TASK gives monoclinic SnZnY2O6 [C2/m, monoclinic] (at 7.5 GPa) a calculated minimum direct band gap of 4.505 eV. LDA gives spinel zinc gallate (+0.5% biaxial strain in the (001) plane) a calculated minimum direct band gap of 2.633 eV. HSE03 gives trigonal CdPb5SeTe5 [P3m1, trigonal] (-1.6% biaxial strain in the (0001) plane) a calculated minimum direct band gap of 1.026 eV. TPSSh predicts that tetragonal AgH4WNTe4 [I-4, tetragonal] has a calculated minimum direct band gap of 1.366 eV. In the lab, Ar (Fm-3m) shows a band gap of 14.15 eV (fcc). MN15-L gives fcc argon a calculated minimum direct band gap of 7.356 eV. LDA predicts that monoclinic Sn2PtZrS8 [C2/m, monoclinic] has a calculated minimum direct band gap of 0.725 eV. TASK predicts that rhombohedral titanium nitride bromide [R-3m, rhombohedral] (-0.75% biaxial strain in the (0001) plane) has a calculated minimum direct band gap of 1.714 eV. HSE06+D3(BJ) predicts that monoclinic Sn4HfS8Se2 [C2/m, monoclinic] (-3% biaxial strain in the (001) plane) has a calculated minimum direct band gap of 1.729 eV. TASK predicts that trigonal ordered Mg0.5Cd0.5S0.875Se0.125 [P3m1, trigonal] has a calculated minimum direct band gap of 3.400 eV. SCAN+rVV10 gives trigonal ordered Mg0.5Cd0.5S [P3m1, trigonal] (on the lattice of MgZnS2) a calculated minimum direct band gap of 2.814 eV. Experimentally, RbI (rocksalt, Fm-3m) has a band gap of 6.1 eV. HSE06 predicts that rhombohedral rubidium iodide [R3m, rhombohedral] has a calculated minimum direct band gap of 4.659 eV and a directionally averaged hole effective mass (harmonic mean) of 1.351 mₑ. HSEsol gives triclinic ordered FeSi4As1.5P2.5 [P1, triclinic] (P1 order with 58% unlike pairs) a calculated minimum direct band gap of 1.936 eV. r2SCAN predicts that trigonal Al2LuScO6 [P-3m1, trigonal] has a calculated minimum direct band gap of 4.894 eV. HSE06@PBE gives rhombohedral Hf3Si3N8 [R3, rhombohedral] (+3% biaxial strain in the (0001) plane) a calculated minimum direct band gap of 3.996 eV. Experimentally, BaSi2 (Pnma) has a smallest direct gap of 1.39 eV (film, 500 nm, 295 K, direct absorption edge from photocurrent spectrum). HSE06 predicts that orthorhombic barium disilicide (+2.4% biaxial strain in the (100) plane) has a calculated minimum direct band gap of 1.396 eV. RS-DDH gives triclinic C4H5N3O2 [P1, triclinic] a calculated minimum direct band gap of 4.699 eV.